DFT results

DFT-PBE predicts that a (100)-oriented surface of monoclinic Zr3Ti2N5 (space group C2/m, no. 12) (slab thickness = 7.1 Å) has an electron work function of 2.73 eV.

DFT-PBEsol gives Hf-site Ti in rhombohedral Hf2CN (space group R-3m, no. 166) (Ti doping level: 12.5%) a lattice parameter a of 3.200 Å, a c-axis length of 15.69 Å, an average of the 6 shortest interatomic distances from the doping site of 2.239 Å and a ΔV/V (per-atom volumes) of -2.000 %.

HSEsol predicts that a slab cut parallel to the (10-10) plane of TaNb2N3 (thickness ≈ 7 Å, indexed as {11-20} in the underlying hexagonal cell, As substituted for the outermost N) has a computed bandgap of 0.00 eV.

HSE06@PBE gives a (110)-oriented surface of 3C-gallium phosphide (slab thickness = 3.8 Å) an electron affinity χ of 3.48 eV. Experiment gives it an electron affinity of 3.74 eV ((110) face, photoemission ionisation energy less the band gap).

DFT (r2SCAN) gives Lu2YN3 (space group Immm) a cell volume per atom of 13.7 Å3/atom.

HSE06@PBE predicts that a (100)-oriented surface of tetragonal GaPO4 (gallium phosphate) (space group I-4, no. 82) (slab thickness = 7.4 Å) has a computed bandgap of 5.05 eV. In experiments on bulk GaPO4 (P3121), the band gap is 7.1 eV.

DFT-PBE gives a (11-20)-oriented surface of rhombohedral Al5PAs3Sb (space group R3m, no. 160) (slab thickness = 8.1 Å) an electron affinity χ of 4.30 eV.

DFT (LDA) gives a (11-20)-oriented surface of rhombohedral InGaZnO4 (IGZO) (space group R3m, no. 160) (slab thickness = 8.2 Å) an average nearest-neighbour interatomic distance of 1.927 Å, a distance between the top and bottom atomic planes of the slab of 6.768 Å and a shortest interatomic contact of 1.834 Å.

DFT-PBEsol predicts that a (110)-oriented surface of tetragonal TaVC2 (space group P4/mmm, no. 123) (slab thickness = 6.5 Å) has an electron work function of 3.82 eV.

DFT-PBEsol gives a (110)-oriented surface of B3 aluminum arsenide (slab thickness = 14.2 Å) an electron affinity χ of 4.61 eV. Experiment gives AlAs (zincblende, F-43m) an electron affinity of 3.5 eV (298 K).

PET-OMat-S (machine-learned potential) predicts that cubic Ca6SiGeN2 (space group Fm-3m, no. 225) has a transverse acoustic velocity vT in polycrystalline form of 3.742 km/s and an elastic Debye temperature θD of 437.5 K.

DFT-PBE gives the (001) surface of rock-salt NbC (space group Fm-3m) (4.5 Å film) a surface energy of 1.55 J/m2. When NbC (Fm-3m) is measured, the mean surface energy is 2.35 J/m².